{"compound": "LaAgPbSb", "space_group": "P4/nmm, no. 129", "system": "+4.5% equibiaxial strain in (110), other strain components zero", "method": "LDA", "computed energy gap [eV]": 0.00}
{"compound": "Lu2ScTiO6", "space_group": "I4/m, no. 87", "method": "HSE06+D3(BJ)-ATM", "computed energy gap [eV]": 0.00}
{"compound": "GaSc3O6", "space_group": "R-3, no. 148", "system": "pressure: 12 GPa", "method": "LDA", "computed energy gap [eV]": 4.19}
{"compound": "Zn2SnGeO6", "space_group": "R3", "method": "PBE", "computed energy gap [eV]": 1.58}
{"compound": "SiGeO4", "space_group": "Cmmm, no. 65", "system": "-2.25% equibiaxial strain in (001)", "method": "GW (G₀W₀@PBE)", "computed energy gap [eV]": 5.96}
{"compound": "HfZr5N6", "space_group": "P-6m2, no. 187", "system": "+1.2% equibiaxial strain in (11-20)", "method": "PBE", "computed energy gap [eV]": 0.00}
{"compound": "Ge3Si3N8", "space_group": "R3, no. 146", "system": "under +4.5% shear between [0001] and [11-20]", "method": "RPBE", "computed energy gap [eV]": 3.08}
{"compound": "GeSi2", "space_group": "C2/m, no. 12", "system": "+1.5% axial strain in the [100] direction", "method": "HSE06@PBE", "computed energy gap [eV]": 0.89}
{"compound": "LiInSn", "space_group": "P63/mmc, no. 194", "method": "revPBE+D3(BJ)", "computed energy gap [eV]": 0.00}
{"compound": "sodium yttrium tetrafluoride", "space_group": "R-3m, no. 166", "method": "WC", "computed energy gap [eV]": 7.12}
{"compound": "cubic SrTiO3", "space_group": "Pm-3m", "system": "+4.5% biaxial strain in the (001) plane", "method": "PBEsol", "computed energy gap [eV]": 1.62, "expt.": "unstrained SrTiO3 (Pm-3m): band gap = 3.2 eV (298 K)"}
{"compound": "trinickel tellurate", "space_group": "R3, no. 146", "system": "AFM, alternating (10-10) planes", "method": "HSE06", "computed energy gap [eV]": 2.97, "expt.": "Ni3TeO6 (R3): band gap = 2.6 eV (single crystal, optical transmittance)"}
{"compound": "In2AlAs3", "space_group": "I-4m2, no. 119", "system": "-3.6% equibiaxial strain in (110)", "method": "PBE+D3(BJ)", "computed energy gap [eV]": 0.37}
{"compound": "L12 TaCo3", "space_group": "Pm-3m, no. 221", "system": "+3% equibiaxial strain in (111)", "method": "PBEsol", "computed energy gap [eV]": 0.00}
{"compound": "Ta2NbVO10", "space_group": "Pm", "system": "+0.75% uniaxial strain along [001]", "method": "HSEsol", "computed energy gap [eV]": 2.91}
{"compound": "NbW3O8", "space_group": "Cmmm, no. 65", "method": "vdW-DF-cx", "computed energy gap [eV]": 0.00}
{"compound": "CuAlTe2", "space_group": "I-42d", "system": "-1.2% uniaxial strain along [110]", "method": "PBE+D3(BJ)", "computed energy gap [eV]": 1.04, "expt.": "unstrained CuAlTe2 (I-42d): band gap = 2.06 eV"}
{"compound": "MgHgBi", "space_group": "F-43m, no. 216", "method": "PBE", "computed energy gap [eV]": 0.00}
{"compound": "ScCuSTe", "space_group": "Pmm2, no. 25", "system": "-2% axial strain in the [001] direction", "method": "r2SCAN", "computed energy gap [eV]": 0.00}
{"compound": "SnGe2SiO8", "space_group": "C2, no. 5", "method": "GW (G₀W₀@PBE)", "computed energy gap [eV]": 5.46}
{"compound": "Ba2TiTaO6", "space_group": "P4/mmm", "method": "HSE06", "computed energy gap [eV]": 0.00}
{"compound": "HfGe3O8", "space_group": "Immm", "method": "HSE06", "computed energy gap [eV]": 3.10}
{"compound": "NiAs-type titanium monoantimonide", "space_group": "P63/mmc, no. 194", "system": "+3% [0001] uniaxial strain, lateral dimensions fixed", "method": "AM05", "computed energy gap [eV]": 0.00}
{"compound": "Mo2S3Se", "space_group": "P3m1, no. 156", "system": "+3% axial strain in the [1-100] direction", "method": "GW (G₀W₀@LDA)", "remark": "doubtful", "computed energy gap [eV]": 1.08, "expt.": "Mo2S3Se (alloy, P63/mmc): optical gap = 1.79 eV (1 layer, photoluminescence)"}